Computed values

formula	symmetry	functional	result	lab value
CdZnS2	I-42d	DFT-r2SCAN	bulk elastic modulus 69 GPa	-
ZnGaAlSe$_4$	I$\bar{4}$, tetragonal	DFT-HSE06	computed bandgap 3.00 eV	-
TiPtCu	I4mm, tetragonal	DFT-r2SCAN	mean atomic volume 14.4 Å³ per atom	-
C6H18O8P2Zn	C2/c	r2SCAN+rVV10	mean atomic volume 9.1 Å³ per atom	volume 9.61 Å³/atom (120 K, diffraction)
RbBaUBr6	P-31c	r2SCAN+U	average atomic basin volume of rubidium from Bader analysis 30.8 Å³; average atomic basin volume of barium from Bader analysis 29.2 Å³; average atomic basin volume of uranium from Bader analysis 22.9 Å³; average atomic basin volume of bromine from Bader analysis 46.4 Å³	-
Ta$_3$W$_2$Rh	P4/mmm, tetragonal	DFT-r2SCAN	ρλ product along the least favorable axis 16.2 ×10⁻¹⁶ Ω m²	-
InSnAsSe	P3m1	r2SCAN+rVV10	hole effective mass in the ab plane 0.58 mₑ; m$_h$* along c 0.099 mₑ	-
SrGeO3	R-3	DFT-r2SCAN	m$_e$* (DOS) 0.40 mₑ; electron effective density of states (Nc) at 300 K 6.3e+18 cm⁻³; energy separation to the next conduction band 2.48 eV; valence-band hole effective mass 3.0 mₑ; hole density-of-states effective mass 12 mₑ; valence-band effective DOS at 300 K 1.1e+21 cm⁻³	-